Simulation summary

Q: What does DFT-HSE06 give for TiGe (F-43m) (in the SnGe lattice)?
A: The computed direct band gap is 0.909 eV.

Task: estimate the DFT-r2SCAN result for cubic KTaO3.
Answer: ρ_calc 7.006 g/cm^3, average nearest-neighbor distance 2.160 Å, cell parameter a 3.990 Å and average K-site bond length (6 nearest neighbors) 2.821 Å
As measured, it has a density of 7.022 g/cm³ (cubic perovskite, calculated from crystal structure) and a = 3.989 Å (perovskite, cubic or pseudocubic cell).

Task: estimate the PET-MAD-S 1.6 (machine-learned potential) result for Al2PBi (R-3m).
Answer: mean atomic volume 20.6 Å³ per atom

Q: What does DFT-r2SCAN give for CoPtSi2 (Pm)?
A: The electronic density of states near the Fermi level (within about 0.4 eV) is 0.208 states/eV per atom.

Q: What does DFT-PBEsol give for CrFeP2 (P-3m1)?
A: The mean atomic volume is 11.9 Å³ per atom.

Task: estimate the PBE+D3(BJ) result for Zr2CS2 (I4/mmm) (on the lattice of Ti2CS2) (remark: doubtful).
Answer: electronic density of states near the Fermi level (within about 0.2 eV) 0.100 states/eV per atom

Task: estimate the DFT-PBEsol result for V3Mo (Fm-3m).
Answer: mean atomic volume 13.5 Å³ per atom

Task: estimate the DFT (LDA) result for epsilon-InSe (-2.4% equibiaxial strain in (0001), other strain components zero).
Answer: strain energy Es 10.39 meV per atom and average of the two in-plane principal stresses (tension taken as positive) -2.591 GPa

Task: estimate the DFT (LDA) result for YInGeMoS8 (I-4m2) (remark: doubtful: it includes the strain energy of another functional's geometry).
Answer: formation energy per atom -0.67 eV atom⁻¹

Task: estimate the DFT-PBEsol result for a two-dimensional structure of LuNbSe6.
Answer: electronic density of states near the Fermi level (within about 0.2 eV) 0.250 states/eV per atom

Q: What does DFT-PBE give for PdO2 (Fm-3m)?
A: The mean atomic volume is 10.4 Å³ per atom.

Q: What does PET-OMAD-S (machine-learned potential) give for AlIn (Fd-3m)?
A: The formation energy per atom is 0.17 eV atom⁻¹.

Task: estimate the DFT-PBEsol result for Zn3SeTe2 (I-4m2).
Answer: ρ_calc 5.647 g/cm^3, average nearest-neighbor distance 2.546 Å, cell parameter a 4.199 Å, c 17.69 Å and average Zn-site bond length (4 nearest neighbors) 2.567 Å

Q: What does PET-MAD-S 1.6 (machine-learned potential) give for Ta2Ag (Cmmm)?
A: The formation energy per atom is 0.30 eV atom⁻¹.

Q: What does DFT-HSE06 give for AgGaSeTe (Cm)?
A: The computed bandgap is 0.00 eV.

Task: estimate the DFT-r2SCAN result for fct CoPt (antiferromagnetic order between adjacent (100) planes).
Answer: total magnetic moment per atom 0.00 μB/atom
Experiment gives CoPt (P4/mmm) a net moment of 1.2 μB/atom.

Task: estimate the DFT-PBE result for BaTiTe2H2 (Pmm2) ((100) biaxial strain, ε = +2.25%).
Answer: strain energy Es 7.857 meV per atom and average of the two in-plane principal stresses (tension taken as positive) 2.697 GPa

Q: What does DFT-PBE give for ordered Hf0.5Zr0.5N (P4/nmm) ((001) biaxial strain, ε = +2%)?
A: The mean atomic volume is 12.3 Å³ per atom.

Q: What does PBE+D3(BJ) give for TiAsCl (P3m1) (+3% equibiaxial strain in (0001), other strain components zero) (remark: without LO-TO splitting)?
A: The highest-frequency Γ mode without LO–TO splitting is 310 cm^-1.

Task: estimate the PET-OMAD-S (machine-learned potential) result for B2NP (R3m) ((0001) biaxial strain, ε = -2.4%).
Answer: strain energy Es 14.89 meV per atom and average of the two in-plane principal stresses (tension taken as positive) -11.68 GPa

Task: estimate the DFT-PBE result for GeSi2 (Cm) (+2% uniaxial strain parallel to [010]).
Answer: computed direct band gap 0.526 eV

Task: estimate the PET-MAD-S 1.6 (machine-learned potential) result for InAlPSb (R3m).
Answer: formation energy per atom -0.27 eV atom⁻¹

Task: estimate the WC result for SrHfBi2Sb2 (Aem2).
Answer: electronic density of states near the Fermi level (within about 0.4 eV) 0.521 states/eV per atom

Q: What does DFT-PBEsol give for HfZr2TiO8 (I-42m)?
A: The formation energy per atom is -3.47 eV atom⁻¹.